Co2AsTe2(0001) (#194); DFT (r2SCAN); ΔE_H* (r2SCAN) 0.85 eV; r2SCAN-calculated adsorption energy E_ads for OOH 4.647 eV; atomic hydrogen adsorption energy minus OOH adsorption energy from the r²SCAN meta-GGA -3.79 eV
NaInO2 (R-3m); the study of doping limits (r²SCAN, against HSE06's band edges); CBM energy minus n-type Fermi-level pinning energy -0.71 eV; p-type Fermi level limit above E_v 0.80 eV
TaRhTe4 (#31); r²SCAN+D4; incompressibility 34 GPa
Pr3Si2O7Cl3 (#4), interstitial hydrogen (H(i)); r²SCAN+rVV10, against HSE06's band edges (remark: 4f levels left out); depth of the defect's deepest level from the nearer band edge 2.26 eV; donor CTL below the CB minimum 2.26 eV; acceptor energy level E_A measured from the top of the valence band 4.12 eV; formation energy of H_i⁺ at the VBM -2.07 eV
Ni2HfSb(10-10) (#194), spin-paired calculation; DFT (r2SCAN); surface energy per unit area 1.75 J m-2
BiSb3Se6 (P21/m); r²SCAN+rVV10; minimum site-exchange energy of two unlike atoms -0.05 eV
spiroffite-type Co2Te3O8; DFT (PBEsol); shear modulus μ 31 GPa; E 79 GPa
Ca2VO4 (#55); r²SCAN+U (remark: the magnetic order is undecided); max. atomic moment 0.80 μ_B; magnetization 0.14 T; energy of the lowest non-ferromagnetic order relative to the ferromagnetic state 0.0 meV per magnetic atom
Ca7MgPt24O48 (Cmmm); DFT (r2SCAN); atomic volume 11.8 Å³ per atom
α-NbO2 (I41/a); G0W0 from r²SCAN; theoretical G₀W₀ quasiparticle band gap 1.27 eV [observed: band gap = 0.88 eV]
LaAuSb2 (P4/nmm), neutral La vacancy, La-rich; DFT (r2SCAN); formation energy 4.89 eV
CdGa4As4S (#160); r²SCAN+rVV10; atomic volume 22.9 Å³ per atom
Pb3SnTe4(01-18) (#166); r²SCAN+rVV10; ionisation energy I at the semilocal level 4.24 eV; depth of the conduction band minimum below the vacuum level in semilocal DFT 3.61 eV
NaBa4B10O18ClF2 (P21/c); r²SCAN+U, at the ground state's structure; estimated depth of the Ce³⁺ 5d level below the conduction band edge 1.71 eV
SbAsS3 (#62); hybrid DFT (HSE06); theoretical lowest direct bandgap 2.06 eV; theoretical energy gap including spin-orbit interaction 1.92 eV [observed: SbAsS3 (amorphous): optical gap = 1.93 eV (film, 298 K, indirect allowed Tauc fit, as-prepared, optical transmission)]
Pb2UTeO8 (#14); r²SCAN+rVV10; atomic volume 14.7 Å³ per atom [observed: volume = 14.77 Å³/atom (296 K, diffraction)]
CeNBr (P4/nmm); HSE06+D3; net magnetization 0.00 μ_B/atom
LaB2C (R-3m), (01-12) surface; DFT (r2SCAN); surface energy per unit area 1.19 J m-2
Ba3AuIn (#62), slab: large; DFT (r2SCAN) (remark: +1.87 eV on another face); difference in adsorption energies (H minus O) at the r²SCAN level 2.16 eV
MgF2 (Pa-3), (111) surface; DFT (r2SCAN); ionisation energy 9.41 eV
CdPd7Se16O40 (#2); HSE06+D3; theoretical band gap E_g 3.04 eV
Sr2BeO3 (#15); DFT (r2SCAN); net magnetization 0.00 μ_B/atom
orthorhombic silver indium sulfide; r²SCAN+rVV10; net magnetization 0.00 μ_B/atom
Ca3PtAs2 (#62); the study of doping limits (r²SCAN+rVV10, against HSE06's band edges); CBM energy minus n-type Fermi-level pinning energy -0.43 eV; p-type Fermi level limit above E_v -0.74 eV; lesser of the p-type doping limit above E_V and the n-type doping limit below E_C -0.74 eV
InGa2AlO6 (#2); DD-RSH-CAM with spin-orbit coupling; theoretical DD-RSH-CAM direct–fundamental gap difference E_g,dir − E_g 0.05 eV
In2(CN2)3 (#167); DFT (r2SCAN); STH level depth 1.03 eV; hole self-trapping energy 0.27 eV
CaB2C2 (I4/mcm); DFT (r2SCAN); formation energy per atom -0.43 eV atom⁻¹
CaMg26Se27 (#225); r²SCANh; theoretical energy gap including spin-orbit interaction 2.95 eV; mass density 4.18 g/cm³; energy above the lowest-energy combination of other phases 16 meV per atom
ordered Ga0.25Al0.75Sb(100) (#215); r²SCAN+rVV10; surface energy per unit area 1.01 J m-2
ScFeCo2 (#166); DFT (r2SCAN); incompressibility 146 GPa
double perovskite strontium yttrium tantalate; r²SCAN+rVV10; atomic volume 14.0 Å³ per atom [observed: volume = 14.04 Å³/atom (293 K, diffraction)]
AgZn2InPo4 (#121); hybrid DFT (HSE06); formation energy per atom -0.32 eV atom⁻¹